Calculated properties

Zr2MoAu in Fm-3m was studied in MS-PBEl, where its calculated band gap equals 0.00 eV.

Within HSE03, monoclinic Hf₂ZrS₂Te₂Se₂ in C2/m is found to have a calculated band gap of 0.00 eV.

Within hybrid DFT (HSE06), monoclinic Pb₃Zn₂S₅ in C2/m is found to have a calculated band gap of 1.15 eV.

triclinic BaAu₂SiTe₃Se in P1 (+1.6% uniaxial deformation along [100], cell otherwise fixed) was studied in hybrid DFT (HSE06), where its calculated band gap equals 1.48 eV.

Within hybrid DFT (HSE06), tetragonal LiSr₂CuO₄ in P4/mmm is found to have a calculated band gap of 1.64 eV.

Within rMS-RPBEl, tetragonal ordered Mg₀.₂₅Cd₀.₂₅Zn₀.₅S in I4̄2m (-0.75% strain applied along the [110] axis) is found to have a calculated band gap of 2.42 eV.

Within revM06, monoclinic Ga₂Te₂Se in Cm is found to have a calculated band gap of 2.25 eV. Experimentally, Ga2Te2Se (defect zincblende, vacancies without long-range order, F-43m) has a band gap of 1.27 eV (optical transmission and reflectance).

primitive-mixed CuAu CZTS (-1.2% (001) biaxial strain) was studied in DFT (PBEsol), where its calculated band gap equals 0.00 eV.

orthorhombic Al₂B₃N₄P in Imm2 was studied in hybrid DFT (HSE06), where its calculated band gap equals 1.90 eV.

monoclinic HgCN₂ (mercury(II) cyanamide) in P2₁/c (+3% (010) biaxial strain) was studied in hybrid DFT (HSE06), where its calculated band gap equals 3.34 eV.

orthorhombic RbSr₂TaO₅ in Immm was studied in GW (G0W0 from HSE06), where its calculated band gap equals 5.73 eV.

tetragonal ordered Mg₀.₅Cd₀.₅Se in P4̄m2 (-1.2% (001) biaxial strain) was studied in hybrid DFT (HSE06), where its calculated band gap equals 2.47 eV.